[DFT-r2SCAN] SrTiSi2O7 [Cmcm], +0.75% uniaxial strain along [001]: a = 5.341 Å, lattice constant b = 14.44 Å, cell length c = 7.136 Å, mass density = 3.665 g/cm3, mean nearest-neighbor separation = 1.716 Å, min. O–1NN distance = 1.589 Å
[DFT-r2SCAN] tetragonal PbSnSe2 [P4/mmm, No. 123], (001) biaxial strain, ε = -1.6%: min. optical phonon freq. at Γ (imag. as negative) = -70.37 cm⁻¹
[DFT-HSE06] tetragonal Cs2AuCdI [P4/nmm, No. 129], at 2 gigapascals: min. optical phonon freq. at Γ (imag. as negative) = 11.42 cm⁻¹
[DFT-r2SCAN] B2 TiCo: DOS within ~0.2 eV of E_F = 0.597 states/eV per atom, mean Fermi velocity ⟨v_F⟩ = 4.184 10⁵ m/s, spin polarization ratio near the Fermi energy = 65.64 %, largest single-site spin moment (m_max) = 1.376 μB
[r2SCAN+rVV10] hexagonal NbS [P-6m2, No. 187], (10-10) biaxial strain, ε = +2%: DOS within ~0.2 eV of E_F = 0.620 states/eV per atom, mean Fermi velocity ⟨v_F⟩ = 5.734 10⁵ m/s, energy difference ΔE with respect to the unstrained lattice = 13.46 meV per atom, avg. in-plane stress (+ = tension) = 6.995 GPa
[MACE-MPA-0 (machine-learned potential)] rhombohedral V4Mo3 [R-3m, No. 166]: min. optical phonon freq. at Γ (imag. as negative) = 168.4 cm⁻¹
[MACE-MPA-0 (machine-learned potential)] trigonal Ir2Ni [P-3m1, No. 164], under uniaxial strain of +2% in the [11-20] direction: min. optical phonon freq. at Γ (imag. as negative) = 86.98 cm⁻¹
[EAM (force field)] orthorhombic Ti3TaNi2 [Fmm2, No. 42]: min. optical phonon freq. at Γ (imag. as negative) = 97.72 cm⁻¹
[DFT-PBEsol] cubic RhCuAl2 [Fm-3m, No. 225]: compression modulus = 170 GPa
[DFT-HSE06] CsPbBr3 [R-3c]: computed band gap = 2.6 eV
[MS-B86bl] monoclinic Ta2W2Ru [C2/m, No. 12]: E_form = -0.1 eV/atom
[DFT-HSE06] cubic Y2IrRh [Fm-3m, No. 225] (remark: doubtful: it includes the strain energy of another functional's geometry): E_form = -1.0 eV/atom
[DFT-HSE06] TaRu5Si4 [P4/mmm], at 2 GPa: DOS within ~0.2 eV of E_F = 0.292 states/eV per atom
[DFT-r2SCAN] cubic ReO3 [Pm-3m], at 6 GPa (remark: without LO-TO splitting): highest optical phonon frequency at Γ = 750 cm⁻¹
[DFT-PBEsol] B2 BaTe, (001) biaxial strain, ε = -1.5%: min. optical phonon freq. at Γ (imag. as negative) = 77.47 cm⁻¹
[DFT-r2SCAN] orthorhombic Sr2Ni2Si5Ge [Amm2, No. 38], at 4 gigapascals: a = 5.843 Å, lattice constant b = 5.853 Å, cell length c = 9.749 Å, mass density = 5.037 g/cm3, mean nearest-neighbor separation = 2.459 Å, min. Si–1NN distance = 2.288 Å
[PET-MAD-S 1.6+D3(BJ) (machine-learned potential)] rhombohedral NaCa2CsCl6 [R3, No. 146]: compression modulus = 26 GPa
[PET-MAD-S 1.6 (machine-learned potential)] orthorhombic Li2AgCl3 [Immm, No. 71] (remark: without LO-TO splitting): highest optical phonon frequency at Γ = 388 cm⁻¹
[DFT (LDA)] trigonal HfTi2Te6 [P-31m, No. 162], (0001) biaxial strain, ε = -3%: computed band gap = 0.0 eV
[SCAN] tetragonal BiSeO [I4/mmm, No. 139]: effective mass of electrons = 0.27 mₑ
[DFT-r2SCAN] rhombohedral double perovskite Ba2BiSbO6, (0001) biaxial strain, ε = -1%: mean atomic volume = 16 Å3/atom [observed: unstrained Ba2BiSbO6 (R-3): volume = 15.66 Å³/atom (diffraction)]
[HSE03+SOC] NaBiZr2O6 [R3]: computed band gap = 4.1 eV
[DFT-r2SCAN] orthorhombic Ga5P4As [Imm2, No. 44]: computed band gap = 1.7 eV [observed: GaP0.8As0.2 (alloy, F-43m): band gap = 2.06 eV (polycrystal, indirect, photovoltaic and luminescence)]
[rev-vdW-DF2] orthorhombic AgPtCuAl [Pmmm, No. 47]: DOS within ~0.4 eV of E_F = 0.356 states/eV per atom
[r2SCAN0] rhombohedral NaNO3 [R32, No. 155]: computed band gap = 6.1 eV
[DFT-HSE06] purple plague (AuAl2) [Fm-3m, No. 225], -1.5% (111) biaxial strain, out-of-plane dimension fixed: computed band gap = 0.0 eV [observed: unstrained AuAl2 (Fm-3m): band gap = 0 eV (a metal, no gap)]
[DFT-HSE06] tetragonal CoSi2 [P4/mmm, No. 123] (remark: without LO-TO splitting): highest optical phonon frequency at Γ = 560 cm⁻¹
[DFT-r2SCAN] hexagonal NbNi6Si [P-6m2, No. 187]: E_form = -0.3 eV/atom
[BEEF-vdW] trigonal Mo2STe3 [P-3m1, No. 164]: min. optical phonon freq. at Γ (imag. as negative) = 10.04 cm⁻¹
[WC] hexagonal Mg3Ru [P63/mmc, No. 194]: DOS within ~0.2 eV of E_F = 0.606 states/eV per atom
[DFT-HSE06] orthorhombic Fe2NiPd [Cmmm, No. 65], constrained to the Fe2PtPd lattice (remark: without LO-TO splitting): highest optical phonon frequency at Γ = 225 cm⁻¹
[MS1] BaSr3Li3AgAs4 [Cm] (remark: doubtful: it includes the strain energy of another functional's geometry): E_form = -1.0 eV/atom